Calculated properties

- monoclinic ordered PtS0.25SeTe0.75 (Cm), +3.6% biaxial strain in the (001) plane, other dimensions held: PBE+D3(BJ) E(ε) − E(0) 26.08 meV atom⁻¹, average in-plane stress (tensile positive) 4.943 GPa
- hexagonal copper gallium sulfide (P6_3/mmc): GGA-PBEsol K0 77 GPa [lab value: CuGaS2 (I-42d): bulk modulus = 97 GPa]
- cubic LaAlO3 (Pm-3m), -3% uniaxial strain along [110]: MACE-MPA-0 (machine-learned potential) E(ε) − E(0) 10.55 meV atom⁻¹, uniaxial normal stress (compression negative) -10.29 GPa
- monoclinic ordered Al0.25Ga0.75P0.75As0.25 (Cm): GGA-PBEsol E_form -0.4 eV per atom
- monoclinic AlGaHfMoO8 (Cm), -1.2% biaxial strain in the (010) plane: GGA-PBEsol (remark: doubtful) effective mass of electrons 1.49 m_0
- monoclinic ordered Sn0.5Ge0.5C (Cm), -0.5% biaxial strain in the (001) plane: r²SCAN mh* (harmonic average over directions) 0.371 m_0, E(ε) − E(0) 0.978 meV atom⁻¹, average in-plane stress (tensile positive) -2.110 GPa
- orthorhombic PtNiSi2 (Pmc2_1): r²SCAN cell volume per atom 13 Å³/atom
- cubic SrPb3 (Pm-3m), +2% biaxial strain in the (111) plane: SCAN cell volume per atom 32 Å³/atom [lab value: unstrained SrPb3 (P4/mmm): volume = 30.84 Å³/atom (diffraction)]
- monoclinic Mg5Zn2O7 (C2/m), +3% uniaxial strain along [010]: r²SCAN (remark: without LO-TO splitting) highest Γ-point phonon frequency 599 cm^-1
- ZrGeO4 (I41/a), +2.25% uniaxial strain along [001]: GGA-PBEsol (remark: doubtful) mh* (harmonic average over directions) 1.481 m_0
- cubic hafnium disulfide (Fd-3m): GGA-PBE lowest optical phonon frequency at Γ (imaginary shown as negative) 48.47 cm^-1
- Cu2ZnGeTe4 (I-42m), +1.6% biaxial strain in the (001) plane: PBE+D3(BJ) (remark: doubtful) average DOS within approximately ±0.2 eV of the Fermi level 0.111 states/eV per atom
- Ru2PtNi (P3m1): DFT-LDA average DOS within approximately ±0.2 eV of the Fermi level 1.279 states/eV per atom, avg. Fermi velocity vF 3.183 10⁵ m/s
- Sb2RuAlO6 (C2/m): GGA-PBEsol lattice parameter a 5.795 angstrom, b-axis lattice constant 5.311 angstrom, c 7.576 angstrom, mass density 6.668 g/cm3, mean nearest-neighbour distance 1.939 angstrom, conventional unit cell angle β 92.76 degrees
- MnFe2Ni9 (P-3m1), -1.5% biaxial strain in the (0001) plane: GGA-PBEsol average DOS within approximately ±0.4 eV of the Fermi level 0.846 states/eV per atom, spin polarization ratio near the Fermi energy -31.42 %, largest local magnetic moment (spin contribution) 3.119 μB, E(ε) − E(0) 7.313 meV atom⁻¹, average in-plane stress (tensile positive) -7.654 GPa
- rhombohedral Co2PdNi2 (R-3m): GGA-PBEsol E_form 0.1 eV per atom